Computed values

With MACE-MPA-0 (machine-learned potential), we obtain for Nb6InSn in Pm-3 a volume of 19 Å³/atom.
With LDA, we obtain for HfTi3Si4 in Pmn2_1 (biaxially strained by -1% in the (001) plane) (remark: doubtful: the average over energy may be far from the value at the Fermi level itself, and can even change the other way) a density of states within about 0.4 eV of the Fermi level of 0.355 states/eV per atom.
With PBE+U, we obtain for Na6Ni2O5 in P42/mnm a volume of 15 Å³/atom.
Calculations on layered Li2MnO3 in C2/m (-0.8% uniaxial strain along [010]) with LDA yield a longest distance from O to its first shell of neighbours of 2.112 Å and a mean transverse strain of 0.160 %.
Calculations on MgSiN2 in P3m1 with LDA (VWN) yield a calculated band gap of 1.7 eV. Experimentally, MgSiN2 (wurtzite-type superstructure, orthorhombic, Pna21) has a band gap of 5.6 eV (powder, X-ray absorption and emission spectroscopy).
With PBE, we obtain for HfZrSi4 in Pmma (biaxially strained by -0.5% in the (010) plane) a lattice constant a of 3.653 Å, a lattice constant b of 3.706 Å, a lattice constant c of 14.62 Å, a density of 6.412 g/cm³, a mean distance to the nearest neighbour of 2.574 Å and a shortest distance from Si to its first shell of neighbours of 2.406 Å.
With PBE0, we obtain for SiSn in Imm2 a calculated smallest direct gap of 0.926 eV.
With PBE, we obtain for SnWO5 in I4mm (at p = 12 GPa) a lattice constant a of 5.305 Å, a lattice constant c of 8.459 Å, a density of 5.337 g/cm³, a mean distance to the nearest neighbour of 1.834 Å, a shortest distance from W to its first shell of neighbours of 1.749 Å and a longest distance from W to its first shell of neighbours of 1.849 Å.
With PBE, we obtain for CuAu-I ordered InGaAs2 in P-4m2 (remark: without LO-TO splitting) a highest zone-center phonon of 230 cm-1.
Calculations on Ge3N4 in P31c (biaxially strained by +2% in the (0001) plane) with PET-OMat-S (machine-learned potential) yield a volume of 13 Å³/atom.
With MACE-MPA-0 (machine-learned potential), we obtain for Li2TaBiN4 in C2/m a lowest optical phonon at the zone centre (negative if imaginary) of -179.6 cm⁻¹.
With PBEsol, we obtain for beta-SiC ((110)-plane biaxial strain: +3%, cell clamped out of plane) a mean distance to the nearest neighbour of 1.912 Å, a shortest distance from C to its first shell of neighbours of 1.912 Å and a longest distance from C to its first shell of neighbours of 1.939 Å.
With PET-OMAD-S (machine-learned potential), we obtain for In3GaPAs3 in Pmm2 a volume of 26 Å³/atom.
With PBEsol, we obtain for cubic CaF2 (uniaxially strained by +3% along [001]) (remark: without LO-TO splitting) a highest zone-center phonon of 322 cm-1. In experiments on unstrained CaF2 (fluorite, Fm-3m), the highest zone-centre phonon is 320 cm⁻¹ (Raman spectroscopy).
Calculations on CuPt-ordered GaAlAs2 in R3m (biaxially strained by +2% in the (0001) plane) with PW91 yield a volume of 24 Å³/atom.
With PBE, we obtain for CsPt2Se3 in R-3m (biaxially strained by +1% in the (0001) plane) a lattice constant a of 7.624 Å, a lattice constant c of 21.62 Å, a density of 6.956 g/cm³, a mean distance to the nearest neighbour of 2.680 Å, a shortest distance from Pt to its first shell of neighbours of 2.479 Å and a longest distance from Pt to its first shell of neighbours of 2.562 Å.